compound & space group & theory & remark & volume per atom [Å³/atom] & measured \\
\hline
Pb5S3SeTe & Imm2 & DFT (PBEsol) & - & 27.8 & - \\
intermetallic IrPt2Al4 & C2/m & hybrid DFT (HSE06) & - & 15.1 & - \\
Ca2Pb2TeS3 & I4/mmm & MS0 & - & 27.5 & - \\
Ge2 Mn9 Si1 & P-3m1 & DFT (r2SCAN) & - & 13.3 & - \\
intermetallic Co2Pd2Ni3 & R3m & DFT (PBEsol) & - & 11.8 & - \\
indium gallium telluride (InGaTe3) & P21/c & DFT (r2SCAN) & - & 34.8 & - \\
intermetallic InCuBi & F-43m & DFT (r2SCAN) & - & 23.7 & - \\
intermetallic Pd3InSn & C2/m & DFT (PBEsol) & - & 16.8 & - \\
Ta3NbC2N2 & P-6m2 & PET-OMat-S (machine-learned potential) & - & 11.3 & - \\
Ag2 S3 Te1 Y2 & Cm & DFT (PBEsol) & - & 22.6 & - \\
PtAuAgZn & P4mm & DFT (r2SCAN) & - & 15.8 & - \\
HfSb2 & P4/nmm & hybrid DFT (HSE06) & - & 24.0 & HfSb2 (Pnnm): volume = 24.00 Å³/atom (diffraction) \\
potassium lanthanum rhenium nitride (K2LaReN4) & I-4 & PET-OMat-S (machine-learned potential) & doubtful: it relaxed to a cell whose proportions differ from the given one's by over 8% & 21.2 & - \\
intermetallic PdAuIn4 & P4/mmm & DFT (r2SCAN) & - & 22.6 & - \\
Pb2BaBN3 & P4/mmm & PET-MAD-S 1.6 (machine-learned potential) & - & 18.9 & - \\
intermetallic La3Pd4Ga4 & Immm & PET-MAD-S 1.6 (machine-learned potential) & doubtful: it relaxed to a cell whose proportions differ from the given one's by over 8% & 21.6 & - \\